Simulation summary

r²SCAN+D3(BJ) gives W3MoS4Te4 in P3m1, #156 a lattice constant a of 3.339 Å, a lattice constant c of 26.62 Å, a density of 8.309 g/cm³, a mean distance to the nearest neighbour of 2.544 Å, a shortest distance from S to its first shell of neighbours of 2.424 Å and a longest distance from S to its first shell of neighbours of 2.448 Å. r²SCAN predicts that MgAgCl3 in P-31m, #162 (+2.4% (11-20) biaxial strain) has a lattice constant a of 6.716 Å, a lattice constant c of 6.250 Å, a density of 3.311 g/cm³, a mean distance to the nearest neighbour of 2.502 Å, a shortest distance from Cl to its first shell of neighbours of 2.496 Å and a longest distance from Cl to its first shell of neighbours of 2.543 Å. r²SCAN gives HfO2 in Pca21, #29 (+1% (100) biaxial strain) a lattice constant a of 5.212 Å, a lattice constant b of 5.081 Å, a lattice constant c of 5.110 Å, a density of 10.33 g/cm³, a mean distance to the nearest neighbour of 2.071 Å and a shortest distance from Hf to its first shell of neighbours of 2.043 Å. In experiments on unstrained HfO2 (tetragonal, P42/nmc), the density is 10 g/cm³. GGA-PBEsol predicts that MnCr2S4 in P-1, #2 has a lattice constant a of 3.349 Å, a lattice constant b of 5.871 Å, a lattice constant c of 6.456 Å, a density of 4.345 g/cm³ and a mean distance to the nearest neighbour of 2.350 Å. GGA-PBEsol gives WC in P21/m, #11 a lattice constant a of 3.026 Å, a lattice constant b of 2.965 Å, a lattice constant c of 5.117 Å, a density of 14.83 g/cm³, a mean distance to the nearest neighbour of 2.124 Å and a mean distance from W to its 5 nearest neighbours of 2.134 Å. In experiments on WC (hexagonal, P-6m2), the density is 15.77 g/cm³ (theoretical). r²SCAN+D3(BJ) predicts that Ta2CSe2 in R-3m, #166 has a lattice constant a of 3.319 Å, a lattice constant c of 27.19 Å, a density of 10.21 g/cm³ and a mean distance to the nearest neighbour of 2.383 Å. r²SCAN predicts that Fr2Li3I5 in C2/m, #12 has a lattice constant a of 17.17 Å, a lattice constant b of 4.736 Å, a lattice constant c of 11.05 Å, a density of 4.495 g/cm³, a mean distance to the nearest neighbour of 3.018 Å and a β of the conventional cell of 115.1 °. r²SCAN gives Pb2CdSnTe4 in R-3m, #166 a lattice constant a of 4.514 Å, a lattice constant c of 44.16 Å, a density of 7.391 g/cm³ and a mean distance to the nearest neighbour of 3.159 Å. r²SCAN gives TiSi3C4 in Amm2, #38 (uniaxially strained by +0.75% along [010]) a lattice constant a of 3.132 Å, a lattice constant b of 6.362 Å, a lattice constant c of 8.886 Å, a density of 3.378 g/cm³, a mean distance to the nearest neighbour of 1.906 Å and a shortest distance from Si to its first shell of neighbours of 1.882 Å. r²SCAN gives Ag2VPO6 in C2/m, #12 (-2% (010) biaxial strain) a lattice constant a of 12.09 Å, a lattice constant b of 6.313 Å, a lattice constant c of 6.206 Å, a density of 5.522 g/cm³, a mean distance to the nearest neighbour of 1.708 Å and a shortest distance from V to its first shell of neighbours of 1.626 Å. When Ag2VPO6 (C2/m) is measured, a = 12.431, b = 6.298, c = 6.3 Å (single crystal, single-crystal X-ray diffraction, on the paper's own axes). r²SCAN predicts that BeO in Pm-3n has a lattice constant a of 4.649 Å, a density of 2.480 g/cm³ and a mean distance to the nearest neighbour of 1.644 Å. In the lab, BeO (P63mc) shows a density of 3 g/cm³ (fiber). r²SCAN gives Hg3Zn3Se4Te2 in Cm a lattice constant a of 15.84 Å, a lattice constant b of 4.290 Å, a lattice constant c of 10.26 Å, a density of 6.776 g/cm³, a mean distance to the nearest neighbour of 2.550 Å and a β of the conventional cell of 105.7 °. r²SCAN gives HgZn3S3Te in R3m, #160 a lattice constant a of 3.980 Å, a lattice constant c of 40.29 Å, a density of 5.593 g/cm³ and a mean distance to the nearest neighbour of 2.410 Å. HSE gives MgBeSn2P2As2 in P1, #1 (+2% (001) biaxial strain) a lattice constant a of 5.812 Å, a lattice constant b of 5.818 Å, a lattice constant c of 6.968 Å, a density of 4.190 g/cm³, a mean distance to the nearest neighbour of 2.367 Å and a shortest distance from Be to its first shell of neighbours of 2.218 Å. r²SCAN predicts that K3H2F in Immm, #71 (external pressure of 1.5 GPa) has a lattice constant a of 3.817 Å, a lattice constant b of 5.387 Å, a lattice constant c of 11.47 Å, a density of 1.948 g/cm³, a mean distance to the nearest neighbour of 2.670 Å and a shortest distance from K to its first shell of neighbours of 2.645 Å. r²SCAN+rVV10 gives OsTlOCl4 in C2/m a lattice constant a of 11.85 Å, a lattice constant b of 3.682 Å, a lattice constant c of 7.298 Å, a density of 6.092 g/cm³, a mean distance to the nearest neighbour of 2.310 Å and a β of the conventional cell of 108.9 °. r²SCAN gives Ti6Ga2C in P4/mmm a lattice constant a of 4.127 Å, a lattice constant c of 7.979 Å, a density of 5.359 g/cm³ and a mean distance to the nearest neighbour of 2.413 Å. HSE06+D3 gives AuBr3 in P-1, #2 (external pressure of 4.5 GPa) a lattice constant a of 6.027 Å, a lattice constant b of 5.978 Å, a lattice constant c of 6.486 Å, a density of 7.014 g/cm³, a mean distance to the nearest neighbour of 2.411 Å and a shortest distance from Au to its first shell of neighbours of 2.396 Å. r²SCAN predicts that SrHfO3 in R-3, #148 (-1% (0001) biaxial strain) has a lattice constant a of 5.591 Å, a lattice constant c of 16.21 Å, a density of 7.130 g/cm³, a mean distance to the nearest neighbour of 2.122 Å, a shortest distance from O to its first shell of neighbours of 2.043 Å and a longest distance from O to its first shell of neighbours of 2.147 Å. As measured, unstrained SrHfO3 (orthorhombic perovskite, Pnma) has a density of 7.6 g/cm³. r²SCAN gives ordered Mg0.75Zn0.25O in P-43m, #215 (external pressure of 4 GPa) a lattice constant a of 4.513 Å, a density of 3.655 g/cm³, a mean distance to the nearest neighbour of 1.951 Å, a shortest distance from Mg to its first shell of neighbours of 1.948 Å, a longest distance from Mg to its first shell of neighbours of 1.948 Å and a change in volume of -2.772 %. HSE gives Li4SrSb2 in R-3m, #166 a lattice constant a of 4.697 Å, a lattice constant c of 25.30 Å, a density of 3.699 g/cm³, a mean distance to the nearest neighbour of 2.855 Å, a shortest distance from Sb to its first shell of neighbours of 2.724 Å and a longest distance from Sb to its first shell of neighbours of 3.000 Å. r²SCAN gives ordered ZnS0.5Se0.5 in P3m1, #156 (uniaxially strained by +0.75% along [0001]) a lattice constant a of 3.894 Å, a lattice constant c of 6.460 Å, a density of 4.734 g/cm³, a mean distance to the nearest neighbour of 2.369 Å, a shortest distance from S to its first shell of neighbours of 2.341 Å and a longest distance from S to its first shell of neighbours of 2.368 Å. r²SCAN predicts that Fe6ZnGe in P4/mmm (+1.6% biaxial strain in the (001) plane) has a lattice constant a of 3.699 Å, a lattice constant c of 7.068 Å, a density of 8.123 g/cm³, a mean distance to the nearest neighbour of 2.556 Å, a shortest distance from Ge to its first shell of neighbours of 2.561 Å and a longest distance from Ge to its first shell of neighbours of 2.616 Å. HSE predicts that β-Bi2Ti4O11 (uniaxially strained by +0.5% along [010]) has a lattice constant a of 14.69 Å, a lattice constant b of 3.779 Å, a lattice constant c of 10.14 Å, a density of 6.319 g/cm³, a mean distance to the nearest neighbour of 1.935 Å and a shortest distance from Ti to its first shell of neighbours of 1.782 Å. Experiment gives unstrained Bi2Ti4O11 (C2/c) a density of 6.1 g/cm³ (single crystal, pycnometric). r²SCAN predicts that tetragonal SnTiO3 in P4mm, #99 has a lattice constant a of 3.812 Å, a lattice constant c of 4.548 Å, a density of 5.391 g/cm³, a mean distance to the nearest neighbour of 1.954 Å and a mean distance from Sn to its 8 nearest neighbours of 2.593 Å. r²SCAN gives Mg3IrAu2 in P4/mmm, #123 a lattice constant a of 3.135 Å, a lattice constant c of 10.09 Å, a density of 11.04 g/cm³ and a mean distance to the nearest neighbour of 2.756 Å. r²SCAN predicts that CaZn2GaAl in I-4m2, #119 has a lattice constant a of 4.082 Å, a lattice constant c of 11.26 Å, a density of 4.734 g/cm³ and a mean distance to the nearest neighbour of 2.642 Å. GGA-PBEsol predicts that Hg2InAlI4 in P1, #1 (+2.25% (001) biaxial strain) has a lattice constant a of 6.876 Å, a lattice constant b of 6.988 Å, a lattice constant c of 7.272 Å, a density of 5.741 g/cm³, a mean distance to the nearest neighbour of 2.749 Å and a shortest distance from Al to its first shell of neighbours of 2.537 Å. GGA-PBEsol predicts that ScIn2AlN4 in R3m, #160 (+1% (0001) biaxial strain) has a lattice constant a of 3.191 Å, a lattice constant c of 30.73 Å, a density of 6.575 g/cm³, a mean distance to the nearest neighbour of 2.219 Å, a shortest distance from Sc to its first shell of neighbours of 2.226 Å and a longest distance from Sc to its first shell of neighbours of 2.237 Å. r²SCAN gives scheelite-type ScVO4 in I41/a (-1.5% biaxial strain in the (001) plane) a lattice constant a of 4.779 Å, a lattice constant c of 10.78 Å, a density of 4.316 g/cm³, a mean distance to the nearest neighbour of 1.792 Å, a shortest distance from V to its first shell of neighbours of 1.720 Å and a longest distance from V to its first shell of neighbours of 1.720 Å. In the lab, unstrained ScVO4 (I41/amd) shows a density of 3600 kg/m³. r²SCAN predicts that Be3ZnSe4 in P-43m, #215 (external pressure of 12 GPa) has a lattice constant a of 5.083 Å, a density of 5.162 g/cm³, a mean distance to the nearest neighbour of 2.184 Å, a shortest distance from Be to its first shell of neighbours of 2.166 Å, a longest distance from Be to its first shell of neighbours of 2.166 Å and a change in volume of -11.59 %. r²SCAN gives BaNbNO2 in P4mm, #99 a lattice constant a of 4.053 Å, a lattice constant c of 4.453 Å, a density of 6.272 g/cm³ and a mean distance to the nearest neighbour of 2.105 Å.